Calculated properties

B20 CoGe in P2_13, (001) in-plane biaxial strain of -1.2%
functional: PBEsol
R at 589 nm: 42.81 %
real refractive index (589 nm): 2.936
absorption index k at 589 nm: 2.246
real refractive index (193 nm): 1.884
absorption index k at 193 nm: 2.997

MoCr4Al in F-43m
functional: HSEsol
D(E) averaged from about 0.2 eV below to about 0.2 eV above EF: 0.390 states/eV per atom
shear modulus (VRH average): 114.8 GPa
VRH Young's modulus: 301.9 GPa
c11: 392.4 GPa
c12: 209.6 GPa
c44: 133.8 GPa

C6H14O5 in C2, at 3 GPa
functional: r2SCAN+D3(BJ)
remark: doubtful
average electron effective mass: 3.22 m0

Pb3CdSe4 in P4/mmm
functional: GFN1-xTB (tight binding)
volume per atom: 26 A^3/atom

Ag2 Al1 Ga1 S1 Te3 in P1
functional: MACE-MPA-0 (machine-learned potential)
volume per atom: 29 A^3/atom

Ba1 Br12 Sn2 Sr1 in R-3m
functional: PBEsol0
theoretical Eg: 3.0 eV

Al2 B3 In2 N7 in Imm2
functional: vdW-DF-C09
average electron effective mass: 0.31 m0

As5 Ga1 In7 Sb3 in R3m
functional: PET-MAD-S 1.6 (machine-learned potential)
c44: 21.11 GPa
Poisson's ratio νH in the Hill approximation: 0.297
Vickers hardness (empirical model): 3.605 GPa
aggregate compressional wave velocity VP: 3.848 km/s
isotropic aggregate VS: 2.069 km/s
Debye temperature from elastic constants: 221.3 K

Ba1 S4 Sr1 Zr1 in P2_1/m
functional: PBEsol
hole conductivity effective mass (directional harmonic mean): 1.264 m0

Cs1 O5 P2 Rb1 in P1
functional: PBEsol
E_form: -2.1 eV atom⁻¹

Na2TlFeO4 in P2/m
functional: r2SCAN
average electron effective mass: 0.49 m0

Au7 W1 in I4/mmm
functional: PBEsol
D(E) averaged from about 0.2 eV below to about 0.2 eV above EF: 0.685 states/eV per atom

Au1 Bi1 O2 in P6_3/mmc
functional: LDA
remark: doubtful: the gap is so narrow that the bands may be inverted
hole conductivity effective mass (directional harmonic mean): 1.438 m0

chalcopyrite CuGaS2 in I-42d
functional: HSE06
remark: doubtful: two programs disagree under PBEsol
theoretical direct gap Eg,dir: 2.203 eV
measured: band gap 2.5 eV (chalcopyrite, 298 K)

O12 W1 Y6 in R-3
functional: r2SCAN
volume per atom: 14 A^3/atom
measured: volume 13.45 Å³/atom (diffraction)

Al2 N4 Sn1 Zn1 in Pm
functional: PET-OMAD-S (machine-learned potential)
E_form: -0.7 eV atom⁻¹

O9 Pb3 Sn1 Ti1 Zr1 in Cm, (010) in-plane biaxial strain of -1%
functional: r2SCAN
theoretical direct gap Eg,dir: 3.364 eV

Cr1 Ni4 Y1 in F-43m
functional: r2SCAN
theoretical Eg: 0.0 eV

Co2AlSi2 in P-3m1, +1.12% shear strain between [1-100] and [11-20]
functional: r2SCAN
mean NN distance: 2.268 Å
distance from cobalt to the closest atom in its first coordination shell: 2.246 Å
first-shell Co bond distance (max.): 2.705 Å

Al6 Rh1 Ru5 in Cmmm
functional: rev-vdW-DF2
D(E) averaged from about 0.4 eV below to about 0.4 eV above EF: 0.670 states/eV per atom

Ag8 Ta1 in I4/mmm, (001) in-plane biaxial strain of -0.8%
functional: PBEsol
lattice parameter a: 8.755 Å
lattice parameter c: 3.928 Å
theoretical density: 11.51 g/cm3
mean NN distance: 2.835 Å
distance from silver to the closest atom in its first coordination shell: 2.829 Å
first-shell Ag bond distance (max.): 2.946 Å

CdSnO3 in R32, on the lattice of ZnSnO3
functional: r2SCAN
hole conductivity effective mass (directional harmonic mean): 1.308 m0

LaMoN3 in Ama2
functional: GW (G₀W₀@r2SCAN)
photon energy at which the absorption coefficient reaches 10 μm⁻¹: 2.834 eV
R at 589 nm: 25.63 %
real refractive index (589 nm): 3.048
absorption index k at 589 nm: 0.090
real refractive index (193 nm): 2.357
absorption index k at 193 nm: 1.734

Mg1 Pb1 Se2 in Pmc2_1
functional: DD-r2SCANH
theoretical direct gap Eg,dir: 3.102 eV